{"compound": "YAgSn2S4", "space_group": "P2/m", "system": "+2% uniaxial strain along [001]", "method": "DFT (r2SCAN)", "remark": "doubtful", "orientationally averaged electronic relative permittivity ε_r,∞": 11.03, "directionally averaged long-wavelength refractive index": 3.321}
{"compound": "NaCl-type BaPo", "method": "DFT (PBEsol)", "remark": "doubtful", "orientationally averaged electronic relative permittivity ε_r,∞": 7.149, "directionally averaged long-wavelength refractive index": 2.674}
{"compound": "tetragonal AgZn₂AlTe₄", "space_group": "I-42m", "method": "DFT (LDA)", "remark": "doubtful", "orientationally averaged electronic relative permittivity ε_r,∞": 9.474, "directionally averaged long-wavelength refractive index": 3.078}
{"compound": "rhombohedral FrRb₂Ag₃As₂", "space_group": "R-3m", "method": "DFT (PBEsol)", "remark": "doubtful", "orientationally averaged electronic relative permittivity ε_r,∞": 8.047, "directionally averaged long-wavelength refractive index": 2.837}
{"compound": "ZnTe", "system": "ε_[111] = +1.6%, uniaxial", "measured": "unstrained ZnTe (F-43m): electronic permittivity 7.28; unstrained ZnTe (zincblende, F-43m): refractive index 3.06 (single crystal, at 589 nm, 298 K)", "method": "DFT (PBEsol)", "remark": "doubtful", "orientationally averaged electronic relative permittivity ε_r,∞": 9.163, "directionally averaged long-wavelength refractive index": 3.027}
{"compound": "trigonal PtHgS₂", "space_group": "P3m1", "method": "DFT (PBEsol)", "remark": "doubtful", "orientationally averaged electronic relative permittivity ε_r,∞": 15.34, "directionally averaged long-wavelength refractive index": 3.917}
{"compound": "gamma-Ge₃N₄", "measured": "refractive index 2.4 (Brillouin scattering combined with laser ultrasonics)", "method": "DFT (PBEsol)", "orientationally averaged electronic relative permittivity ε_r,∞": 6.931, "directionally averaged long-wavelength refractive index": 2.633, "birefringence (n_e − n_o)": 0.000}
{"compound": "monoclinic Cs₃RbPb₄Br₁₂", "space_group": "Pm", "method": "DFT (PBEsol)", "orientationally averaged electronic relative permittivity ε_r,∞": 4.100, "directionally averaged long-wavelength refractive index": 2.025}